Computed values

Compound  Space group  Case  Theory  Remark  Result  lab value
SrCaZr$_{2}$O$_{6}$  P4/mmm  -  PBE+U  doubtful  m$_{h}$* (harmonic average over directions) 1.305 m_e  -
TiAl$_{3}$O$_{6}$  R3  -  SevenNet-l3i5 (machine-learned potential)  -  min. optical phonon freq. at Γ (imag. as negative) 233.3 1/cm  -
Cd$_{2}$PCl  R3m  +2.4% biaxial strain in the (0001) plane  vdW-DF-cx  -  volume 28.6 Å^3/atom  -
LuNi2B2C  I4/mmm  -  GGA-PBEsol  -  calculated density 8.784 g/cm3; ⟨d$_{NN}$⟩ 1.834 Å; a-axis lattice constant 3.434 Å; lattice constant c 10.45 Å; avg. NN distance at the Lu site (4 neighbors) 2.428 Å  a = 3.464, c = 10.631 Å (diffraction)
HfZrMo2Si2  Pmc21  +1.6% biaxial strain in the (001) plane  GGA-PBEsol  -  volume 16.7 Å^3/atom  -
ordered In$_{0.5}$Al$_{0.5}$N  Cm  Cm order with 54% unlike pairs  PBE+D3  doubtful: it includes the strain energy of another functional's geometry  ΔE$_{f}$ -0.66 eV per atom  -
K$_{2}$HfF$_{6}$ (potassium hafnium fluoride)  C2/c  -  HSE06@PBE  -  theoretical minimum direct energy gap 9.212 eV  -
PbHgS2  P-6m2  -  r2SCAN+rVV10  -  ΔE$_{f}$ -0.22 eV per atom  -
NaLi$_{2}$H$_{3}$  P$\bar{3}$m1  -2% uniaxial strain along [11-20]  PBE+D4  -  relative permittivity ε$_{r}$ (electronic contribution, averaged over directions) 3.722  -
TiAgCoAl  Pmmm  -  LDA  doubtful: it includes the strain energy of another functional's geometry  ΔE$_{f}$ -0.17 eV per atom  -
CsLaZr2O6  Amm2  -  GGA-PBEsol  doubtful: it includes the strain energy of another functional's geometry  ΔE$_{f}$ -3.35 eV per atom  -
InGaNSb  P3m1  -1% biaxial strain in the (0001) plane  GGA-PBEsol  -  a-axis lattice constant 3.832 Å; lattice constant c 6.657 Å; calculated density 6.284 g/cm3; ⟨d$_{NN}$⟩ 2.176 Å; smallest first-neighbour distance of antimony 2.570 Å; longest Sb–neighbour distance in the first coordination sphere 2.883 Å  -
Ag$_{2}$Nb$_{3}$S$_{6}$Te  Amm2  +3% biaxial strain in the (001) plane  r²SCAN  -  longest Ag–neighbour distance in the first coordination sphere 2.667 Å; lattice strain perpendicular to the (001) planes -1.649 %  -
La$_{5}$In$_{3}$  P6$_{3}$/mcm  -  LDA  -  D(E) averaged from about 0.4 eV below to about 0.4 eV above E$_{F}$ 1.485 states/eV per atom  -
bcc molybdenum  -  at 3 GPa  GGA-PBEsol  -  theoretical VBM–CBM gap 0.00 eV  Mo (Im-3m) at ambient pressure: band gap 0 eV (a metal, no gap)
CdZnS2  P-4m2  +2% uniaxial strain along [110], other dimensions held  HSE  -  theoretical minimum direct energy gap 2.280 eV  -
KAgBr2  P-3m1  +1.5% biaxial strain in the (0001) plane, other dimensions held  HSE06@PBE  -  theoretical minimum direct energy gap 3.642 eV  -
ordered Ta$_{1.5}$Nb$_{0.5}$O$_{5}$  Amm2  -1.6% biaxial strain in the (001) plane  SevenNet-l3i5 (machine-learned potential)  -  elastic strain energy 4.648 meV per atom; ⟨σ$_{∥}$⟩ (tension positive) -2.600 GPa  -
MnFePt6  P4/mmm  -  GGA-PBEsol  -  a-axis lattice constant 3.865 Å; lattice constant c 7.746 Å; calculated density 18.38 g/cm3; ⟨d$_{NN}$⟩ 2.725 Å; smallest first-neighbour distance of manganese 2.733 Å; longest Mn–neighbour distance in the first coordination sphere 2.750 Å  -
Rb$_{2}$CdHfSe$_{4}$  P$\bar{6}$m2  +0.75% biaxial strain in the (0001) plane  GGA-PBE  -  a-axis lattice constant 4.758 Å; lattice constant c 14.79 Å; calculated density 4.452 g/cm3; ⟨d$_{NN}$⟩ 2.787 Å; smallest first-neighbour distance of selenium 2.528 Å; longest Se–neighbour distance in the first coordination sphere 2.747 Å  -
B$_{2}$NAs  C2/m  -1% biaxial strain in the (001) plane  GFN1-xTB (tight binding)  -  volume 10.0 Å^3/atom  -
Sr$_{3}$ZrTi$_{2}$O$_{9}$  P4/mmm  -  rigid-ion Morse (force field)  -  bulk modulus 173 GPa  -
Li$_{5}$Sb  R32  -  GGA-PBE  -  a-axis lattice constant 5.116 Å; lattice constant c 14.60 Å; calculated density 2.355 g/cm3; ⟨d$_{NN}$⟩ 2.884 Å; smallest first-neighbour distance of lithium 2.871 Å; longest Li–neighbour distance in the first coordination sphere 3.112 Å  -
anatase TiO2  I41/amd  +3% biaxial strain in the (100) plane  GGA-PBEsol  -  volume 11.7 Å^3/atom  unstrained TiO2 (I41/amd): volume 11.36 Å³/atom (diffraction)